Relaxed structures from a DFT study of Cu on Ge's site in Ge (Fd-3m)

They can include metastable forms and reference structures, such as a clean host or a free molecule. Learned potentials proposed many of the starting structures, and made any amorphous part.

A periodic cell (CuGe53, net moment 1 μB), relaxed in r2SCAN:
54
Lattice="8.5147 -8.5147 0 8.5147 0 8.5147 0 -8.5147 8.5147" pbc="T T T"
Ge 7.848 -6.446 2.077
Ge 2.074 -0.66 2.077
Ge 4.966 -3.549 2.151
Ge 9.241 -10.63 3.512
Ge 6.395 -7.787 3.515
Ge 3.542 -4.972 3.548
Ge 7.806 -9.224 4.941
Ge 10.645 -6.385 4.945
Ge 4.96 -6.393 4.976
Ge 2.123 -3.557 4.977
Ge 7.805 -3.539 4.979
Ge 4.973 -0.709 4.978
Ge 9.259 -13.503 6.414
Ge 6.392 -10.638 6.364
Ge 12.065 -10.649 6.378
Ge 3.528 -7.767 6.411
Ge 9.225 -7.805 6.364
Ge 6.381 -4.964 6.378
Ge 7.815 -12.059 7.795
Ge 4.971 -9.216 7.792
Ge 10.643 -9.222 7.793
Ge 7.808 -6.387 7.794
Ge 13.478 -6.388 7.795
Ge 10.64 -3.551 7.797
Ge 4.966 -3.55 7.817
Ge 2.067 -6.458 7.94
Ge 7.854 -0.648 7.944
Cu 9.226 -16.318 9.218
Ge 6.398 -13.489 9.195
Ge 12.057 -13.487 9.179
Ge 3.541 -10.63 9.195
Ge 9.23 -10.64 9.22
Ge 14.9 -10.642 9.186
Ge 6.387 -7.8 9.22
Ge 12.063 -7.807 9.219
Ge 9.22 -4.966 9.22
Ge 10.655 -12.065 10.633
Ge 7.812 -9.217 10.639
Ge 13.485 -9.231 10.636
Ge 4.965 -6.374 10.633
Ge 10.639 -6.39 10.638
Ge 7.798 -3.542 10.636
Ge 12.053 -16.33 12.024
Ge 9.218 -13.495 12.022
Ge 14.907 -13.484 12.057
Ge 6.394 -10.636 12.059
Ge 12.058 -10.636 12.058
Ge 9.226 -7.803 12.072
Ge 13.484 -12.06 13.47
Ge 10.647 -9.216 13.506
Ge 7.812 -6.382 13.505
Ge 14.923 -16.339 14.922
Ge 12.063 -13.481 14.877
Ge 9.207 -10.617 14.926

A periodic cell (CuGe127, charge +1), relaxed in r2SCAN:
128
Lattice="11.353 -11.353 0 11.353 0 11.353 0 -11.353 11.353" pbc="T T T"
Ge 10.668 -9.268 2.013
Ge 2.089 -0.679 2.014
Ge 7.802 -6.381 2.139
Ge 4.972 -3.551 2.139
Ge 12.071 -13.453 3.488
Ge 9.248 -10.633 3.49
Ge 6.383 -7.803 3.542
Ge 3.548 -4.969 3.541
Ge 10.646 -12.059 4.934
Ge 13.479 -9.23 4.936
Ge 10.645 -6.394 4.946
Ge 4.96 -0.708 4.948
Ge 7.811 -9.225 4.951
Ge 4.962 -6.39 4.977
Ge 2.128 -3.543 4.95
Ge 7.812 -3.541 4.976
Ge 12.063 -16.317 6.382
Ge 9.23 -13.473 6.366
Ge 14.899 -13.479 6.363
Ge 6.387 -10.638 6.381
Ge 12.062 -10.645 6.36
Ge 3.548 -7.805 6.404
Ge 9.228 -7.806 6.363
Ge 6.388 -4.965 6.376
Ge 10.647 -14.893 7.794
Ge 7.813 -12.057 7.793
Ge 13.482 -12.06 7.788
Ge 4.965 -9.226 7.825
Ge 10.647 -9.224 7.788
Ge 16.313 -9.225 7.793
Ge 2.128 -6.391 7.826
Ge 7.807 -6.388 7.797
Ge 13.481 -6.393 7.795
Ge 4.965 -3.546 7.797
Ge 10.642 -3.536 7.831
Ge 7.814 -0.709 7.829
Ge 9.229 -16.31 9.212
Ge 14.903 -16.315 9.222
Ge 6.396 -13.476 9.211
Ge 12.067 -13.475 9.213
Ge 17.736 -13.483 9.222
Ge 9.23 -10.639 9.212
Ge 14.898 -10.645 9.213
Ge 6.391 -7.802 9.222
Ge 12.06 -7.808 9.213
Ge 9.223 -4.97 9.222
Ge 12.095 -19.183 9.279
Ge 3.524 -10.607 9.277
Ge 10.652 -17.728 10.639
Ge 7.814 -14.892 10.643
Ge 13.485 -14.892 10.639
Ge 4.978 -12.055 10.637
Ge 10.647 -12.059 10.636
Ge 16.317 -12.06 10.639
Ge 7.814 -9.221 10.639
Ge 13.481 -9.225 10.635
Ge 19.145 -9.224 10.639
Ge 4.996 -6.358 10.641
Ge 10.644 -6.39 10.639
Ge 16.314 -6.391 10.643
Ge 7.779 -3.573 10.641
Ge 13.48 -3.56 10.641
Ge 2.122 -9.235 10.811
Ge 10.644 -0.7 10.824
Cu 12.071 -21.988 11.997
Ge 9.218 -19.149 12.034
Ge 14.943 -19.115 12.043
Ge 6.387 -16.318 12.037
Ge 3.558 -13.487 12.034
Ge 12.071 -16.312 12.062
Ge 17.74 -16.319 12.069
Ge 9.232 -13.475 12.064
Ge 14.899 -13.475 12.063
Ge 20.535 -13.524 12.056
Ge 6.393 -10.635 12.062
Ge 12.064 -10.642 12.061
Ge 17.736 -10.647 12.064
Ge 9.229 -7.807 12.064
Ge 14.895 -7.81 12.063
Ge 12.057 -4.971 12.064
Ge 13.499 -17.729 13.478
Ge 10.651 -14.894 13.482
Ge 16.317 -14.895 13.484
Ge 7.813 -12.056 13.481
Ge 13.482 -12.056 13.487
Ge 19.147 -12.076 13.485
Ge 4.978 -9.207 13.479
Ge 10.649 -9.224 13.488
Ge 16.316 -9.226 13.482
Ge 7.81 -6.388 13.485
Ge 13.479 -6.389 13.482
Ge 10.631 -3.559 13.485
Ge 14.872 -22.001 14.834
Ge 12.063 -19.192 14.832
Ge 17.75 -19.156 14.91
Ge 9.227 -16.315 14.892
Ge 14.902 -16.308 14.909
Ge 20.576 -16.33 14.91
Ge 6.392 -13.48 14.892
Ge 12.062 -13.474 14.908
Ge 17.727 -13.482 14.91
Ge 9.231 -10.644 14.908
Ge 14.899 -10.639 14.91
Ge 12.066 -7.807 14.909
Ge 16.323 -17.735 16.319
Ge 13.48 -14.888 16.333
Ge 19.158 -14.9 16.32
Ge 10.649 -12.057 16.336
Ge 16.312 -12.059 16.335
Ge 7.817 -9.226 16.333
Ge 13.483 -9.224 16.337
Ge 10.647 -6.394 16.334
Ge 17.739 -21.994 17.735
Ge 14.896 -19.163 17.716
Ge 12.066 -16.32 17.736
Ge 17.741 -16.317 17.737
Ge 20.587 -19.166 17.763
Ge 9.229 -13.477 17.753
Ge 14.892 -13.47 17.765
Ge 12.064 -10.64 17.761
Ge 19.159 -17.736 19.164
Ge 16.322 -14.899 19.164
Ge 13.474 -12.045 19.21
Ge 10.657 -9.231 19.209
Ge 20.608 -22.016 20.636
Ge 17.73 -19.158 20.563
Ge 14.9 -16.328 20.563
Ge 12.044 -13.446 20.64

A periodic cell (CuGe127, net moment 1 μB), relaxed in r2SCAN:
128
Lattice="11.353 -11.353 0 11.353 0 11.353 0 -11.353 11.353" pbc="T T T"
Ge 10.705 -9.31 2.067
Ge 7.816 -6.397 2.133
Ge 4.957 -3.536 2.133
Ge 2.053 -0.638 2.065
Ge 12.076 -13.458 3.514
Ge 9.24 -10.631 3.52
Ge 6.387 -7.806 3.544
Ge 3.546 -4.963 3.543
Ge 10.641 -12.065 4.953
Ge 7.805 -9.229 4.963
Ge 13.484 -9.222 4.954
Ge 4.964 -6.387 4.969
Ge 10.648 -6.389 4.956
Ge 2.123 -3.546 4.961
Ge 7.808 -3.545 4.969
Ge 4.967 -0.704 4.958
Ge 12.068 -16.319 6.387
Ge 9.227 -13.479 6.381
Ge 14.903 -13.482 6.37
Ge 6.387 -10.636 6.387
Ge 12.062 -10.644 6.371
Ge 3.549 -7.804 6.392
Ge 9.224 -7.803 6.371
Ge 6.387 -4.966 6.38
Ge 10.647 -14.9 7.802
Ge 7.807 -12.059 7.801
Ge 13.484 -12.063 7.794
Ge 4.963 -9.227 7.815
Ge 10.645 -9.222 7.794
Ge 16.321 -9.223 7.799
Ge 2.126 -6.393 7.817
Ge 7.806 -6.387 7.805
Ge 13.483 -6.385 7.8
Ge 4.965 -3.548 7.805
Ge 10.646 -3.535 7.819
Ge 7.815 -0.707 7.817
Ge 9.23 -16.319 9.223
Ge 14.904 -16.323 9.224
Ge 6.388 -13.476 9.222
Ge 12.069 -13.479 9.221
Ge 17.744 -13.485 9.222
Ge 9.226 -10.637 9.22
Ge 14.903 -10.647 9.217
Ge 6.383 -7.801 9.223
Ge 12.059 -7.803 9.218
Ge 9.221 -4.962 9.222
Ge 12.104 -19.181 9.258
Ge 3.529 -10.6 9.255
Ge 10.656 -17.747 10.64
Ge 7.809 -14.897 10.646
Ge 13.484 -14.902 10.643
Ge 4.961 -12.05 10.638
Ge 10.647 -12.059 10.64
Ge 16.324 -12.063 10.64
Ge 7.803 -9.223 10.642
Ge 13.482 -9.224 10.634
Ge 19.162 -9.23 10.642
Ge 10.643 -6.382 10.641
Ge 16.316 -6.389 10.644
Ge 13.476 -3.542 10.643
Ge 4.98 -6.374 10.652
Ge 7.796 -3.557 10.651
Ge 2.085 -9.276 10.766
Ge 10.684 -0.66 10.779
Cu 12.07 -21.987 12.016
Ge 14.91 -19.151 12.024
Ge 6.386 -16.32 12.049
Ge 20.568 -13.489 12.036
Ge 9.254 -19.186 12.053
Ge 12.068 -16.325 12.066
Ge 17.74 -16.318 12.056
Ge 9.229 -13.478 12.064
Ge 14.905 -13.482 12.061
Ge 3.522 -13.45 12.053
Ge 6.381 -10.638 12.066
Ge 12.066 -10.64 12.063
Ge 17.743 -10.648 12.065
Ge 9.222 -7.801 12.06
Ge 14.896 -7.808 12.064
Ge 12.058 -4.962 12.065
Ge 13.494 -17.749 13.475
Ge 10.649 -14.899 13.479
Ge 16.324 -14.902 13.483
Ge 7.808 -12.057 13.479
Ge 13.486 -12.061 13.483
Ge 19.163 -12.073 13.482
Ge 4.959 -9.212 13.477
Ge 10.644 -9.219 13.482
Ge 16.32 -9.226 13.479
Ge 7.805 -6.381 13.482
Ge 13.479 -6.385 13.48
Ge 10.636 -3.539 13.48
Ge 14.877 -22.006 14.864
Ge 12.053 -19.188 14.859
Ge 17.742 -19.159 14.899
Ge 9.227 -16.32 14.894
Ge 14.899 -16.319 14.898
Ge 20.582 -16.321 14.901
Ge 6.387 -13.48 14.895
Ge 12.064 -13.479 14.904
Ge 17.735 -13.478 14.902
Ge 9.227 -10.643 14.904
Ge 14.902 -10.641 14.906
Ge 12.064 -7.803 14.906
Ge 16.323 -17.736 16.317
Ge 13.483 -14.897 16.326
Ge 19.16 -14.899 16.318
Ge 10.65 -12.057 16.327
Ge 16.318 -12.061 16.331
Ge 7.81 -9.223 16.326
Ge 13.479 -9.226 16.328
Ge 10.645 -6.387 16.33
Ge 17.741 -21.998 17.738
Ge 14.901 -19.158 17.73
Ge 12.062 -16.319 17.738
Ge 17.742 -16.317 17.738
Ge 9.226 -13.48 17.742
Ge 20.585 -19.165 17.753
Ge 14.894 -13.475 17.754
Ge 12.064 -10.643 17.759
Ge 19.161 -17.738 19.162
Ge 16.321 -14.899 19.163
Ge 13.481 -12.054 19.198
Ge 10.651 -9.227 19.197
Ge 20.602 -22.026 20.614
Ge 17.739 -19.16 20.573
Ge 14.898 -16.319 20.574
Ge 12.034 -13.452 20.618

A periodic cell (CuGe53, charge +1), relaxed in HSE06 with forces of up to 0.11 eV/Å left:
54
Lattice="8.5147 -8.5147 0 8.5147 0 8.5147 0 -8.5147 8.5147" pbc="T T T"
Ge 7.779 -6.375 2.084
Ge 2.149 -0.727 2.085
Ge 4.976 -3.538 2.169
Ge 9.225 -10.631 3.509
Ge 6.39 -7.8 3.514
Ge 3.549 -4.963 3.555
Ge 7.823 -9.205 4.933
Ge 10.642 -6.389 4.935
Ge 4.973 -6.374 4.979
Ge 2.14 -3.546 4.984
Ge 7.807 -3.53 4.985
Ge 4.98 -0.708 4.983
Ge 9.269 -13.493 6.449
Ge 6.412 -10.618 6.36
Ge 12.063 -10.628 6.385
Ge 3.544 -7.75 6.445
Ge 9.232 -7.797 6.372
Ge 6.402 -4.965 6.384
Ge 7.833 -12.023 7.793
Ge 5.008 -9.197 7.789
Ge 10.646 -9.209 7.8
Ge 7.82 -6.383 7.799
Ge 13.454 -6.385 7.795
Ge 10.644 -3.572 7.798
Ge 4.971 -3.544 7.785
Ge 2.158 -6.372 7.986
Ge 7.765 -0.734 7.992
Ge 6.375 -13.45 9.147
Ge 3.581 -10.651 9.147
Cu 9.232 -16.313 9.165
Ge 12.11 -13.431 9.237
Ge 9.238 -10.62 9.239
Ge 6.409 -7.791 9.239
Ge 12.057 -7.8 9.239
Ge 9.228 -4.971 9.239
Ge 14.851 -10.693 9.255
Ge 10.673 -12.022 10.648
Ge 5.005 -6.356 10.647
Ge 7.829 -9.2 10.657
Ge 13.458 -9.232 10.655
Ge 10.641 -6.387 10.657
Ge 7.797 -3.571 10.656
Ge 12.068 -16.301 12.014
Ge 9.249 -13.484 12.009
Ge 14.924 -13.491 12.113
Ge 6.406 -10.624 12.066
Ge 12.054 -10.618 12.114
Ge 9.234 -7.794 12.105
Ge 13.493 -12.051 13.49
Ge 10.649 -9.189 13.546
Ge 7.835 -6.385 13.547
Ge 12.056 -13.486 14.868
Ge 14.928 -16.326 14.958
Ge 9.227 -10.607 14.961

A periodic cell (CuGe53, net moment 1 μB), relaxed in HSE06 with forces of up to 0.16 eV/Å left:
54
Lattice="8.5147 -8.5147 0 8.5147 0 8.5147 0 -8.5147 8.5147" pbc="T T T"
Ge 7.83 -6.437 2.101
Ge 4.967 -3.547 2.149
Ge 2.087 -0.676 2.101
Ge 9.231 -10.638 3.52
Ge 6.384 -7.796 3.525
Ge 3.54 -4.973 3.544
Ge 7.803 -9.225 4.944
Ge 10.647 -6.384 4.948
Ge 4.961 -6.386 4.972
Ge 2.128 -3.556 4.973
Ge 7.802 -3.54 4.977
Ge 4.972 -0.712 4.975
Ge 9.271 -13.506 6.413
Ge 6.39 -10.641 6.369
Ge 12.062 -10.645 6.38
Ge 3.527 -7.754 6.409
Ge 9.224 -7.805 6.367
Ge 6.384 -4.967 6.38
Ge 7.826 -12.06 7.784
Ge 4.972 -9.204 7.78
Ge 10.641 -9.22 7.796
Ge 7.809 -6.389 7.796
Ge 13.473 -6.396 7.787
Ge 4.965 -3.55 7.805
Ge 10.632 -3.553 7.79
Ge 2.078 -6.449 7.939
Ge 7.839 -0.663 7.939
Cu 9.225 -16.32 9.218
Ge 6.399 -13.49 9.175
Ge 12.062 -13.482 9.175
Ge 14.892 -10.65 9.185
Ge 3.541 -10.628 9.175
Ge 9.23 -10.642 9.226
Ge 6.385 -7.799 9.225
Ge 12.063 -7.81 9.226
Ge 9.218 -4.966 9.226
Ge 10.664 -12.065 10.627
Ge 7.818 -9.211 10.638
Ge 13.486 -9.238 10.634
Ge 4.965 -6.365 10.628
Ge 10.634 -6.395 10.638
Ge 7.791 -3.542 10.632
Ge 12.06 -16.321 12.029
Ge 9.227 -13.491 12.025
Ge 14.91 -13.487 12.061
Ge 6.397 -10.633 12.056
Ge 12.056 -10.635 12.062
Ge 9.225 -7.803 12.085
Ge 13.485 -12.059 13.465
Ge 10.653 -9.214 13.509
Ge 7.813 -6.378 13.51
Ge 14.924 -16.343 14.92
Ge 12.064 -13.478 14.879
Ge 9.206 -10.614 14.923

A periodic cell (CuGe53, charge +1), relaxed in DD-RSH-CAM:
54
Lattice="8.5147 -8.5147 0 8.5147 0 8.5147 0 -8.5147 8.5147" pbc="T T T"
Ge 7.766 -6.356 2.09
Ge 2.166 -0.741 2.091
Ge 4.976 -3.538 2.17
Ge 9.229 -10.634 3.508
Ge 6.39 -7.797 3.511
Ge 3.548 -4.964 3.555
Ge 7.827 -9.202 4.928
Ge 10.639 -6.392 4.93
Ge 4.97 -6.377 4.982
Ge 2.136 -3.55 4.987
Ge 7.811 -3.528 4.986
Ge 4.982 -0.704 4.983
Ge 6.415 -10.614 6.355
Ge 12.063 -10.627 6.381
Ge 9.232 -7.797 6.372
Ge 6.403 -4.965 6.38
Ge 9.272 -13.496 6.454
Ge 3.539 -7.746 6.45
Ge 7.833 -12.019 7.791
Ge 5.01 -9.196 7.787
Ge 10.647 -9.209 7.8
Ge 7.82 -6.382 7.799
Ge 13.453 -6.385 7.793
Ge 10.643 -3.575 7.796
Ge 4.97 -3.546 7.783
Ge 2.146 -6.381 7.989
Ge 7.767 -0.735 7.98
Ge 6.37 -13.443 9.144
Ge 3.588 -10.657 9.144
Cu 9.224 -16.322 9.201
Ge 12.105 -13.435 9.233
Ge 9.238 -10.618 9.239
Ge 6.409 -7.791 9.238
Ge 12.057 -7.8 9.238
Ge 9.228 -4.972 9.237
Ge 14.853 -10.691 9.251
Ge 10.675 -12.02 10.648
Ge 5.006 -6.353 10.646
Ge 7.829 -9.199 10.657
Ge 13.458 -9.232 10.654
Ge 10.641 -6.388 10.658
Ge 7.797 -3.572 10.655
Ge 12.07 -16.303 12.012
Ge 9.246 -13.48 12.008
Ge 14.925 -13.491 12.113
Ge 6.408 -10.623 12.066
Ge 12.054 -10.617 12.114
Ge 9.234 -7.794 12.105
Ge 13.493 -12.051 13.491
Ge 10.65 -9.188 13.548
Ge 7.835 -6.384 13.548
Ge 12.054 -13.49 14.864
Ge 14.931 -16.328 14.958
Ge 9.225 -10.605 14.962

A periodic cell (CuGe53, net moment 1 μB), relaxed in DD-RSH-CAM:
54
Lattice="8.5147 -8.5147 0 8.5147 0 8.5147 0 -8.5147 8.5147" pbc="T T T"
Ge 7.806 -6.412 2.13
Ge 4.968 -3.546 2.136
Ge 2.112 -0.7 2.13
Ge 9.226 -10.644 3.525
Ge 6.378 -7.802 3.529
Ge 3.544 -4.968 3.538
Ge 7.807 -9.222 4.944
Ge 10.644 -6.386 4.945
Ge 4.955 -6.388 4.97
Ge 2.124 -3.562 4.972
Ge 7.807 -3.534 4.972
Ge 4.979 -0.709 4.971
Ge 9.273 -13.507 6.42
Ge 6.393 -10.638 6.368
Ge 12.066 -10.648 6.372
Ge 3.527 -7.751 6.416
Ge 9.225 -7.804 6.37
Ge 6.382 -4.962 6.372
Ge 7.827 -12.054 7.783
Ge 4.978 -9.203 7.78
Ge 10.645 -9.224 7.789
Ge 7.805 -6.384 7.789
Ge 13.47 -6.397 7.785
Ge 4.964 -3.551 7.805
Ge 10.631 -3.556 7.788
Ge 2.071 -6.455 7.933
Ge 7.837 -0.665 7.922
Cu 9.218 -16.326 9.246
Ge 6.401 -13.492 9.169
Ge 12.056 -13.488 9.172
Ge 3.539 -10.625 9.169
Ge 9.23 -10.638 9.225
Ge 14.895 -10.647 9.184
Ge 6.39 -7.799 9.224
Ge 12.059 -7.808 9.223
Ge 9.22 -4.969 9.224
Ge 10.664 -12.061 10.623
Ge 7.817 -9.212 10.639
Ge 13.482 -9.238 10.628
Ge 4.969 -6.364 10.623
Ge 10.635 -6.393 10.639
Ge 7.792 -3.546 10.628
Ge 12.067 -16.316 12.033
Ge 9.23 -13.485 12.028
Ge 14.911 -13.488 12.065
Ge 6.395 -10.636 12.051
Ge 12.056 -10.633 12.065
Ge 9.226 -7.803 12.085
Ge 13.485 -12.059 13.468
Ge 10.652 -9.212 13.511
Ge 7.815 -6.379 13.511
Ge 14.924 -16.345 14.923
Ge 12.06 -13.482 14.879
Ge 9.204 -10.614 14.927

A periodic cell (CuGe53, charge +1), relaxed in r2SCAN with forces of up to 0.13 eV/Å left:
54
Lattice="8.5147 -8.5147 0 8.5147 0 8.5147 0 -8.5147 8.5147" pbc="T T T"
Ge 7.798 -6.387 2.07
Ge 2.134 -0.709 2.07
Ge 4.976 -3.538 2.166
Ge 9.238 -10.624 3.505
Ge 6.4 -7.788 3.51
Ge 3.549 -4.964 3.553
Ge 7.82 -9.21 4.932
Ge 10.646 -6.385 4.931
Ge 4.968 -6.379 4.984
Ge 2.137 -3.549 4.987
Ge 7.806 -3.532 4.988
Ge 4.979 -0.707 4.988
Ge 9.267 -13.494 6.446
Ge 6.411 -10.619 6.365
Ge 12.063 -10.631 6.388
Ge 3.537 -7.754 6.445
Ge 9.233 -7.796 6.36
Ge 6.399 -4.966 6.386
Ge 7.829 -12.032 7.803
Ge 4.999 -9.201 7.799
Ge 10.642 -9.206 7.8
Ge 7.824 -6.386 7.8
Ge 13.465 -6.384 7.801
Ge 10.645 -3.562 7.803
Ge 4.971 -3.545 7.799
Ge 2.14 -6.385 7.983
Ge 7.789 -0.714 7.986
Cu 9.233 -16.311 9.171
Ge 6.381 -13.455 9.169
Ge 12.099 -13.443 9.229
Ge 14.867 -10.677 9.241
Ge 3.575 -10.646 9.169
Ge 9.238 -10.621 9.238
Ge 6.405 -7.789 9.236
Ge 12.062 -7.801 9.234
Ge 9.228 -4.967 9.234
Ge 10.668 -12.03 10.652
Ge 7.83 -9.197 10.659
Ge 13.469 -9.227 10.657
Ge 4.996 -6.361 10.652
Ge 10.641 -6.388 10.655
Ge 7.802 -3.56 10.656
Ge 12.062 -16.315 12.013
Ge 9.236 -13.487 12.008
Ge 14.921 -13.484 12.102
Ge 6.407 -10.622 12.064
Ge 12.059 -10.621 12.103
Ge 9.236 -7.792 12.106
Ge 13.493 -12.051 13.494
Ge 10.649 -9.197 13.545
Ge 7.828 -6.382 13.545
Ge 12.059 -13.485 14.874
Ge 14.931 -16.332 14.956
Ge 9.218 -10.609 14.958
